Simulation summary

In experiments on CdCl2 (phase not stated), the band gap is 6.7 eV (35 K, approximate, onset of interband transition above exciton peak, reflectance).
Task: estimate the DFT-LDA result for CdCl2 (cadmium dichloride) (P-4m2).
Answer: calculated Eg 2.60 eV

Q: What does GGA-PBE give for LiBiTi2O6 (lithium bismuth titanium oxide) (P4/mmm) (in the LiBiSn2O6 lattice)?
A: The calculated Eg is 1.67 eV.

Q: What does GGA-PBE give for Ag6Cl5I (Cmmm) (on the lattice of Na6Cl5I)?
A: The calculated Eg is 0.72 eV.

As measured, ZrS3 (P21/m) has an optical gap of 2.2 eV (ZrSe3 type, optical absorption).
Task: estimate the HSE result for ZrS3 (zirconium trisulphide) (P21/m).
Answer: calculated Eg 1.93 eV

Q: What does GGA-PBEsol give for CdMg3S2Se2 (Cmm2)?
A: The calculated Eg is 2.10 eV.

Q: What does GW (G₀W₀@PBE) give for NaLiAsPN4 (I-4)?
A: The calculated Eg is 5.64 eV.

Q: What does vdW-DF-C09 give for Zn3Pb5O8 (zinc lead oxide) (Imm2) (remark: doubtful: it relaxed to a cell whose proportions differ from the given one's by over 8%)?
A: The calculated Eg is 1.46 eV.

Task: estimate the WC result for a sheet of ZrSnS2Se2 (+2% uniaxial strain along a shortest lattice vector, other dimensions held).
Answer: calculated Eg 0.00 eV

Task: estimate the GW (G₀W₀@PBE) result for Ti2Si3C5 (P3m1).
Answer: calculated Eg 1.46 eV

Measurements on unstrained FeAs2 (marcasite/loellingite type, Pnnm) find a band gap of 0.22 eV (thermal gap, from slope Eg/2kT, intrinsic above 170 K, resistivity vs temperature).
Q: What does GGA-PBE give for loellingite iron diarsenide (in the RuAs2 lattice)?
A: The calculated Eg is 0.22 eV.

Q: What does DFT-LDA give for SiWO5 (I4mm)?
A: The calculated Eg is 1.62 eV.

Measurements on ScNiSb (F-43m) find a band gap of 0.38 eV (Arrhenius fit of resistivity).
Q: What does GW (G₀W₀@PBE) give for half-Heusler ScNiSb (F-43m)?
A: The calculated Eg is 0.66 eV.

Q: What does HSE give for GaScInN3 (gallium scandium indium nitride) (P3m1)?
A: The calculated Eg is 2.60 eV.

Task: estimate the LDA+SOC result for TaMoSTe3 (P3m1) (+2.25% shear, axes [1-100] and [0001]).
Answer: calculated Eg 0.00 eV

Q: What does r²SCAN+D3(BJ) give for In2Ga2SSe3 (P3m1) (under 0.5 GPa pressure)?
A: The calculated Eg is 1.06 eV.

Q: What does GGA-PBEsol give for Ga4Al4N7P (Cm)?
A: The calculated Eg is 0.00 eV.

Task: estimate the HSE06@PBE result for SnBi4Te7 (tin bismuth telluride) (P-3m1) (remark: doubtful: the step to a band edge, which was taken from another method's bands, may not hold here).
Answer: calculated Eg 0.56 eV

Task: estimate the HSE06@PBE result for CaSe2 (calcium selenide) (I4/mmm).
Answer: calculated Eg 0.90 eV

Q: What does DFT-LDA give for RuNiSi4 (ruthenium nickel silicide) (R-3m) (under 7.5 GPa pressure)?
A: The calculated Eg is 0.00 eV.

Measurements on unstrained BN (P-6m2) find an optical gap of 6.04 eV (deep-UV cryogenic micro-photoluminescence of the exciton).
Task: estimate the HSE06@PBE result for BN (P-6m2) (+3% biaxial strain in the (0001) plane, other dimensions held).
Answer: calculated Eg 5.46 eV

Experimentally, AgCl (rock-salt, Fm-3m) at ambient pressure has a band gap of 3.2 eV (300 K, indirect).
Q: What does GGA-PBE give for rock-salt AgCl (Fm-3m) (at 1 GPa)?
A: The calculated Eg is 0.90 eV.

Q: What does LDA (VWN) give for Mn5FeGe2 (manganese iron germanide) (Amm2)?
A: The calculated Eg is 0.00 eV.

Q: What does HSE give for TiSiC2 (P3m1) (on the lattice of ZrSiC2)?
A: The calculated Eg is 1.60 eV.

Task: estimate the HSE06@PBE result for NaLaZr2O6 (sodium lanthanum zirconium oxide) (Imm2).
Answer: calculated Eg 5.61 eV

Task: estimate the WC result for HfTiSi2 (hafnium titanium silicide) (Pmn21) (+1% uniaxial deformation along [100]).
Answer: calculated Eg 0.00 eV

Task: estimate the HSE06@PBE result for LaYAl2O6 (R32) (-0.5% uniaxial strain along [0001]).
Answer: calculated Eg 6.69 eV

Task: estimate the HSE result for LaPbAlTiO6 (P42/mmc).
Answer: calculated Eg 3.42 eV

Q: What does DFT-LDA give for Al2NP (R3m) (-2.25% uniaxial deformation along [0001])?
A: The calculated Eg is 0.00 eV.

As measured, HfSiO4 (amorphous) has a band gap of 6.0 eV.
Task: estimate the GGA-PBEsol result for HfSiO4 (hafnium(IV) silicate) (Pmc21).
Answer: calculated Eg 4.78 eV

Q: What does r²SCAN+rVV10 give for RuCo3GeSi3 (R3) (+1.5% equibiaxial strain in (0001))?
A: The calculated Eg is 0.00 eV.

Q: What does r²SCAN give for TiTa2Nb2N5 (titanium tantalum niobium nitride) (R3m) (under 8 GPa pressure)?
A: The calculated Eg is 0.00 eV.

In experiments on TaN (ε, hexagonal B35), the band gap is 0 eV (a metal, no gap).
Q: What does TPSS give for theta-tantalum(III) nitride?
A: The calculated Eg is 0.00 eV.